- Sc2CrN3 [I4/mmm], lattice parameters set to Sc2TiN3 values: r²SCAN (remark: without LO-TO splitting) maximum zone-center phonon frequency (no LO-TO splitting) 635 cm-1
- ordered Cd0.5Hg0.5Te [P-4m2]: PET-OMat-S (machine-learned potential) mixing enthalpy with respect to F-43m CdTe and F-43m HgTe 5.218 meV atom⁻¹
- ordered K1.5Rb0.5SnAs2 [Cm]: r²SCAN highest Γ-point phonon frequency of the simulation cell 233.4 cm-1
- ZrGeSb [P4/nmm], +1% uniaxial strain along [001]: HSE mean atomic volume 21 Å³ per atom
- ordered MgS0.2Se0.2Te0.6 [R3m]: GGA-PBEsol Debye temperature from elastic constants 210.1 K
- TiPt8 [I4/mmm]: EAM (force field) (remark: without LO-TO splitting) maximum zone-center phonon frequency (no LO-TO splitting) 243 cm-1
- LiTiRuBi [F-43m]: optPBE-vdW incompressibility 118 GPa
- SrPbSn2O6 [Imm2]: SCAN calculated band gap 2.1 eV
- BaO [P63/mmc], at 4 GPa: rigid-ion Morse (force field) mean atomic volume 24 Å³ per atom
- mercuric molybdate (HgMoO4) [C2/c], (100)-plane biaxial strain: +1.2%: GGA-PBEsol lowest zone-centre optic mode frequency (negative when imaginary) 59.61 cm-1, mean electronic dielectric constant ε_∞ 5.384, mean long-wavelength refractive index 2.320
- rhombohedral tungsten disulphide, shear strain of +3.6% between the [11-20] and [1-100] directions: HSE06+D3 calculated band gap 1.7 eV [expt.: unstrained WS2 (3R, R3m): optical gap = 2.07 eV]
- Ag2YInI6 [R3]: r²SCAN hole effective mass (harmonic mean over directions) 1.353 m_0, highest Γ-point phonon frequency of the simulation cell 150.8 cm-1
- Al3Ga2N4P [Imm2]: r²SCAN density ρ 4.159 g/cc, average nearest-neighbour interatomic distance 1.954 Å, lattice parameter a 3.265 Å, lattice parameter b 16.48 Å, lattice constant c 4.561 Å, avg. distance from Al to its 2 NNs 1.916 Å
- LiRbKAs [F-43m]: PET-MAD-S 1.6 (machine-learned potential) E_f -0.2 eV per atom
- RbZnI3 [Cmc21]: WC calculated band gap 3.0 eV
- KSr2InBr6 [R3]: DFT-LDA (remark: doubtful: it includes the strain energy of another functional's geometry) E_f -2.0 eV per atom
- ordered K0.5Na0.5Mg0.75Zn0.25P [Fmm2]: r²SCAN electron effective mass m* 0.22 m_0
- Al2GaAs3 [R3], lattice parameters set to Al2GaP3 values: DD-RSH-CAM calculated E_g (direct) 2.465 eV
- AgAl7 [P4/mmm]: r²SCAN electrical resistivity at 300 K 5 μΩ·cm
- Pt5GeSi3 [Amm2]: HSE (remark: doubtful: it includes the strain energy of another functional's geometry) E_f -0.4 eV per atom
- Y2RuNi3 [R-3m]: HSE lowest zone-centre optic mode frequency (negative when imaginary) 102.6 cm-1
- hexagonal zinc(II) selenide, +0.5% axial strain in the [11-20] direction: PET-OMat-S (machine-learned potential) mean atomic volume 24 Å³ per atom [expt.: unstrained ZnSe (P63mc): volume = 22.39 Å³/atom (diffraction)]
- dihafnium silicide (Hf2Si) [I4/mcm], -1% axial strain in the [110] direction: PET-MAD-S 1.6 (machine-learned potential) energy relative to the unstrained structure 1.308 meV atom⁻¹, uniaxial stress (tension positive) -2.183 GPa
- Ga2AlP3 [I-4m2], +1.5% biaxial strain parallel to (001), zero out-of-plane strain: r²SCAN calculated band gap 1.9 eV
- NaCa2AlS4 [I-42m]: MACE-MPA-0 (machine-learned potential) mean atomic volume 26 Å³ per atom
- ordered Hf1.5Ti0.5CSi [P3m1]: DFT-LDA electronic DOS in a window of about ±0.2 eV centered on the Fermi energy 0.348 states/eV per atom
- ScAu2Sn [P4/mmm]: GGA-PBEsol incompressibility 114 GPa
- ordered Mg0.5Hg0.25Zn0.25Te0.5Se0.5 [Pmm2]: r²SCAN mean atomic volume 29 Å³ per atom
- NaBeP [P-6m2]: TASK hole effective mass (harmonic mean over directions) 0.425 m_0
- Y3CuSnSe7 [P63]: DFT-LDA mean atomic volume 23 Å³ per atom
- Ti2Si3C5 [Imm2]: rVV10+SOC (remark: doubtful: it includes the strain energy of another functional's geometry) E_f -0.2 eV per atom
- carborundum (SiC) [Pnnm]: HSE (remark: doubtful: it includes the strain energy of another functional's geometry) E_f 0.1 eV per atom [expt.: SiC (cubic, beta, F-43m): formation enthalpy = -65.3 kJ/mol (298.15 K)]